Calculated properties

SnNbK2O6 (Fm-3m, #225), arsenic-on-tin substitution, substitution level 1/4 / r2SCAN / substitution energy 0.58 eV
CuInTe2 (I-42d) / HSE06 / calculated largest spacing between adjacent energy levels near the Fermi level 0.987 eV / calculated HOMO-LUMO energy gap ΔE_HL 0.987 eV [lab value: band gap = 0.95 eV]
GaAlSi2O6 (P31m, #157) / MACE-MPA-0 (machine-learned potential) / cell volume per atom 11.6 Å^3/atom
Ga3In4As2Sb5 (P1, #1), neutral antimony-on-gallium antisite defect (next to 3 As and 3 Sb), 28-atom supercell, elemental reference states / HSE06 (remark: doubtful: it includes the strain energy of another functional's geometry) / formation energy E_f 0.17 eV
Ca5Pd4Ag (P4/mmm), (110) surface, 9.9 Å film / PBEsol / E_surf 0.76 J m-2
InCdPSe(11-20) (R3m, #160), film 6.3 angstroms in thickness / vdW-DF / ionization energy 5.52 eV
monoclinic GaTe (C2/m, #12), chlorine-on-tellurium substitution (site 3 of 3), substitution level 1/18 / r²SCAN+D3(BJ) / lattice parameter a 17.69 Å / unit cell dimension b 4.126 Å / lattice constant c 10.53 Å / average distance from the dopant site to its 3 nearest neighbors 2.594 Å / volumetric strain based on volume per atom -0.014 %
Al6CoSi2 (P-62m, #189) / r2SCAN / lattice parameter a 6.545 Å / lattice constant c 3.667 Å
Cu2AlTeSe2 (Cm), N substituting for Te, 1 in 6 / r²SCAN+rVV10 / mean density of states in a window of roughly ±0.4 eV centred on E_F 0.569 states/eV per atom
Ir4Ag3 (Fmmm) / PBEsol / calculated bandgap energy 0.00 eV
SnAg2Au (P4/mmm, #123) / r2SCAN / lattice parameter a 4.153 Å / lattice constant c 4.383 Å
TeSe2, two-dimensional crystal / HSE06 (remark: doubtful: the cell's symmetry or starting geometry may have kept it from a lower structure) / calculated largest spacing between adjacent energy levels near the Fermi level 2.038 eV / calculated HOMO-LUMO energy gap ΔE_HL 2.038 eV
BiNa3(10-10) (P-3c1, #165), film 13.5 angstroms in thickness / r2SCAN / CBM depth below vacuum 3.33 eV
Cr7Nb6(10-11) (R-3m, #166), film 8.3 angstroms in thickness / SevenNet-0 (machine-learned potential) / E_surf 2.87 J m-2
B2 IrSc(110) (Pm-3m, #221), film 9.0 angstroms in thickness / HISS (remark: doubtful: it includes the strain energy of another functional's geometry) / E_surf 2.29 J m-2
ScZrPSe (R3m) / PET-OMat-S (machine-learned potential) / polycrystalline shear modulus in the Voigt-Reuss-Hill approximation 54.44 GPa / VRH Young's modulus 138.0 GPa / elastic constant C11 159.3 GPa / elastic constant C12 54.72 GPa / elastic constant C13 72.87 GPa / elastic constant C33 174.5 GPa